First-principles data

1. Y₂ScAlO₆ in R3̄: GGA-PBEsol cell volume per atom 11 Å3/atom
2. Ba₃HfTi₂O₉ in Pmm2, uniaxial [010] strain of -0.8%: SevenNet-0 (machine-learned potential) cell volume per atom 14 Å3/atom
3. Nb3TiC3Si in P3m1: MACE-MPA-0 (machine-learned potential) cell volume per atom 12 Å3/atom
4. MoRu in P6̄m2: r²SCAN cell volume per atom 15 Å3/atom
5. Li₂O in Fm3̄m: rigid-ion Morse (force field) cell volume per atom 8 Å3/atom [experimental value: volume = 8.18 Å³/atom (diffraction)]
6. AgAu₂In in F4̄3m: GGA-PBEsol cell volume per atom 18 Å3/atom
7. W2SeTe3 in P3m1: rev-vdW-DF2 cell volume per atom 25 Å3/atom
8. Zr2AlC MAX phase in P63/mmc, -0.5% uniaxial strain along [0001]: SevenNet-0 (machine-learned potential) cell volume per atom 18 Å3/atom
9. Ba₁₀N₅ClBr₄ in R3̄m: GGA-PBEsol cell volume per atom 28 Å3/atom
10. ordered Ge₀.₅Si₀.₅C in R3m: PET-OMAD-S (machine-learned potential) cell volume per atom 11 Å3/atom
11. GeSiCSn in Cm: GGA-PBEsol cell volume per atom 18 Å3/atom
12. ordered Zr₀.₅Ti₀.₅O₂ in P4̄m2: MACE-MPA-0 (machine-learned potential) cell volume per atom 11 Å3/atom